* L12 Fe₃Pt: WC average DOS within approximately ±0.2 eV of the Fermi level 1.173 states/eV per atom, mean carrier speed at the Fermi energy 3.002 10⁵ m/s, spin polarization ratio near the Fermi energy -55.96 %, maximum spin magnetic moment on a single atom 2.750 μB [measured: ordered moment = 2.7 μB (for Fe)]
* NaInSe₂ in P3̄m1, #164: DFT (PBEsol) (remark: doubtful) ⟨ε∞⟩ 7.701, orientationally averaged refractive index in the long-wavelength limit 2.775
* ordered Ga₀.₂Sc₀.₄Al₀.₄N in C2, #5: HISS mean atomic volume 12.0 Å³/atom
* La2Rh2Ag in P2/m, -1.2% biaxial strain in the (001) plane: DFT (PBEsol) (remark: doubtful: it relaxed to a cell whose proportions differ from the given one's by over 8%; without LO-TO splitting) highest optical phonon frequency at Γ 167 cm-1
* Cu₆SnWSe₄S₄ in Imm2, #44, +1.6% (010) biaxial strain: HSE06 hybrid DFT (remark: without LO-TO splitting) highest optical phonon frequency at Γ 442 cm-1
* SrPtO₃ in Cmcm, #63: r²SCAN+D3(BJ)-ATM frequency of the lowest Γ-point optical mode (negative values denote imaginary frequencies) 108.2 cm-1, ⟨ε∞⟩ 6.569, orientationally averaged refractive index in the long-wavelength limit 2.563
* AgBSe2 in Cc: r²SCAN+D3(BJ) directional harmonic mean hole mass ⟨1/mh*⟩⁻¹ 0.740 m₀
* ordered SrS₀.₇₅Se₀.₂₅ in P4/mmm, #123, P = 0.5 GPa: r²SCAN+D4 frequency of the lowest Γ-point optical mode (negative values denote imaginary frequencies) 57.59 cm-1, ⟨ε∞⟩ 4.412, orientationally averaged refractive index in the long-wavelength limit 2.100, birefringence (ne − no) -0.002